Computed values

compound & symmetry & system & theory & remark & result & measured \\
\hline
Ba3Sc2Cu2O5S2 & I4/mmm & -2.25% uniaxial strain along [001], other dimensions held & GGA-PBEsol & - & calculated smallest valence-to-conduction band gap at the same k-point 1.576 eV & unstrained Ba3Sc2Cu2O5S2 (I4/mmm): band gap 3.24 eV (powder, diffuse reflectance) \\
Mg$_3$BN$_3$ & P6$_3$/mmc & +0.8% biaxial strain in the (10-10) plane & AM05 & - & calculated smallest valence-to-conduction band gap at the same k-point 1.484 eV & - \\
scandium niobium oxide ScNbO$_4$ & Pnc2 & - & HISS & - & calculated smallest valence-to-conduction band gap at the same k-point 5.829 eV & ScNbO4 (monoclinic wolframite-type, P2/c): band gap 4.8 eV (powder, UV-vis diffuse reflectance) \\
ScSbO$_4$ & Cmmm & -3% biaxial strain in the (010) plane & r2SCAN0 & - & calculated smallest valence-to-conduction band gap at the same k-point 5.235 eV & - \\
magnesium zinc cadmium telluride MgZnCd$_2$Te$_4$ & Cm & -3% biaxial strain in the (010) plane & GGA-PBEsol & - & calculated smallest valence-to-conduction band gap at the same k-point 0.975 eV & - \\
CdZn2O3 & P31m & on the lattice of MgZn2O3 & CAM-B3LYP & - & calculated smallest valence-to-conduction band gap at the same k-point 4.960 eV & - \\
strontium indium arsenide SrInAs & P3m1 & - & DFT-LDA & - & calculated smallest valence-to-conduction band gap at the same k-point 0.864 eV & - \\
magnesium zinc mercury oxide MgZnHgO$_3$ & P2/m & -1% uniaxial strain along [001] & rMS-RPBEl & - & calculated smallest valence-to-conduction band gap at the same k-point 1.069 eV & - \\
RbK2LaBr6 & R3, #146 & - & M05 & - & calculated smallest valence-to-conduction band gap at the same k-point 6.647 eV & - \\
Ag3AlGa2O6 & C2/m & - & BLYP & - & calculated smallest valence-to-conduction band gap at the same k-point 1.232 eV & - \\
wurtzite BeO & P63mc & +1.8% shear strain between [0001] and [1-100] & HSE & - & calculated smallest valence-to-conduction band gap at the same k-point 9.486 eV & unstrained BeO (P63mc): band gap 10.5 eV (300 K, average over anisotropy) \\
PoCl & C2/m & +0.75% biaxial strain in the (001) plane & r2SCAN+rVV10 & - & calculated smallest valence-to-conduction band gap at the same k-point 0.627 eV & - \\
Ca$_2$PI & P$\bar{3}$m1 & - & vdW-DF-cx & - & calculated smallest valence-to-conduction band gap at the same k-point 1.388 eV & - \\
Cu$_2$Sr$_2$PAs & P$\bar{6}$m2 & - & HSE12+SOC & doubtful & calculated smallest valence-to-conduction band gap at the same k-point 1.303 eV & - \\
scandium palladium arsenide ScPdAs & F$\bar{4}$3m & - & HSE & - & calculated smallest valence-to-conduction band gap at the same k-point 1.097 eV; harmonic average of the effective mass of holes over crystal directions 0.176 m_0 & - \\
magnesium hafnium nitride MgHfN$_2$ & Pnma & - & optB88-vdW & - & calculated smallest valence-to-conduction band gap at the same k-point 1.699 eV & - \\
rubidium sodium copper oxide RbNa$_2$CuO$_2$ & I4/mmm & - & TASK & - & calculated smallest valence-to-conduction band gap at the same k-point 3.318 eV & - \\
CdZnSe2 & P-4m2 & -1% biaxial strain in the (001) plane & TASK & - & calculated smallest valence-to-conduction band gap at the same k-point 2.212 eV & unstrained CdZnSe2 (alloy, F-43m): band gap 2.1 eV (experimental value quoted from Adachi's 2009 compilation) \\
Ag4HfTe3S & Cm & - & DFT-LDA & - & calculated smallest valence-to-conduction band gap at the same k-point 1.284 eV & - \\
Cs2Pt3Te4 & Fmmm & - & HSE & - & calculated smallest valence-to-conduction band gap at the same k-point 1.976 eV & - \\
La3BiO3 & C2/m & - & HSE & - & calculated smallest valence-to-conduction band gap at the same k-point 1.267 eV & - \\
cassiterite (SnO$_2$) & - & +1.2% biaxial strain in the (110) plane & HISS & - & calculated smallest valence-to-conduction band gap at the same k-point 3.747 eV & unstrained SnO2 (P42/mnm): band gap 3.5 eV (approximate) \\
CdPb$_4$STe$_4$ & R3m & - & HSE03 & - & calculated smallest valence-to-conduction band gap at the same k-point 0.902 eV & - \\
β-Ti$_4$Bi$_2$O$_{11}$ & - & +1% uniaxial strain along [010], other dimensions held & HSE & - & calculated smallest valence-to-conduction band gap at the same k-point 3.997 eV; total energy per atom referenced to zero strain 1.277 meV/atom; uniaxial stress (tension positive) 3.329 GPa & - \\
Ag$_2$SiS$_3$ & Cmc2$_1$ & - & HISS & - & calculated smallest valence-to-conduction band gap at the same k-point 3.303 eV & - \\
2H delafossite CuYO$_2$ & - & +1% biaxial strain in the (0001) plane & QSGW & - & calculated smallest valence-to-conduction band gap at the same k-point 5.277 eV & - \\
MgBaS$_2$O$_8$ & R$\bar{3}$ & - & evGW0@r2SCAN & - & calculated smallest valence-to-conduction band gap at the same k-point 9.687 eV & - \\
francium silver copper selenide FrAgCu$_2$Se$_2$ & C2/m & +1% biaxial strain in the (010) plane & r²SCAN & - & calculated smallest valence-to-conduction band gap at the same k-point 1.853 eV & - \\
scandium indium aluminum nitride Sc$_2$InAlN$_4$ & R$\bar{3}$m & - & HSE & - & calculated smallest valence-to-conduction band gap at the same k-point 3.352 eV & - \\
PbAt$_2$ & P6$_3$mc & +1.2% uniaxial strain along [11-20] & r2SCAN+rVV10 & - & calculated smallest valence-to-conduction band gap at the same k-point 1.849 eV & - \\
La2InGaO6 & R-3 & - & r2SCAN-L & doubtful: the cell isn't fully relaxed & calculated smallest valence-to-conduction band gap at the same k-point 3.685 eV & - \\
ordered In$_{0.2}$Ga$_{0.8}$Sb & I$\bar{4}$m2 & - & HSE & - & calculated smallest valence-to-conduction band gap at the same k-point 0.530 eV; harmonic average of the effective mass of holes over crystal directions 0.071 m_0 & - \\